Computed values

Crystal & Symmetry & System & Theory & Result & measured \\
\hline
LaNbO$_{4}$ & P$\bar{4}$m2, tetragonal & - & GGA-PBE & calculated energy band gap 1.32 eV & LaNbO4 (monoclinic fergusonite, C2/c): band gap = 4.35 eV (powder, UV-vis diffuse reflectance) \\
BeZn2S2Se & P3m1 & - & PET-OMAD-S (machine-learned potential) & Hill shear modulus 35.81 GPa; Hill Young's modulus E$_{H}$ 92.73 GPa; elastic modulus C$_{11}$ 126.0 GPa; elastic modulus C$_{12}$ 50.17 GPa; elastic modulus C$_{13}$ 43.17 GPa; elastic modulus C$_{33}$ 153.9 GPa & - \\
Th2Ga & I4/mcm & - & GGA-PBEsol & atomic volume 26.5 Å3/atom & volume = 27.75 Å³/atom (diffraction) \\
Hf$_{3}$VCN$_{3}$ & Amm2, orthorhombic & - & GGA-PBEsol & density of states N(E) averaged over approximately E$_{F}$ ± 0.2 eV 0.387 states/eV per atom; spin polarization ratio near the Fermi energy 9.97 %; largest local magnetic moment (spin contribution) 0.686 μ_B & - \\
gamma-In$_{2}$Se$_{3}$ & P6$_{1}$, hexagonal & - & PET-OMAD-S (machine-learned potential) & atomic volume 28.6 Å3/atom & volume = 28.22 Å³/atom (diffraction) \\
TiSi3C3Sn & P3m1 & - & rVV10 & density of states N(E) averaged over approximately E$_{F}$ ± 0.2 eV 0.348 states/eV per atom; spin polarization ratio near the Fermi energy 39.76 %; largest local magnetic moment (spin contribution) 0.206 μ_B & - \\
Rb$_{6}$ClBr$_{5}$ & C2/m, monoclinic & +1% biaxial strain in the (100) plane & MACE-MPA-0 (machine-learned potential) & ΔE vs. the undeformed cell 0.718 meV atom⁻¹; ⟨σ$_{∥}$⟩ (tension positive) 0.312 GPa & - \\
HfZrW2Cr2 & Imm2 & - & SevenNet-0 (machine-learned potential) & Hill shear modulus 42.37 GPa; Hill Young's modulus E$_{H}$ 118.6 GPa & - \\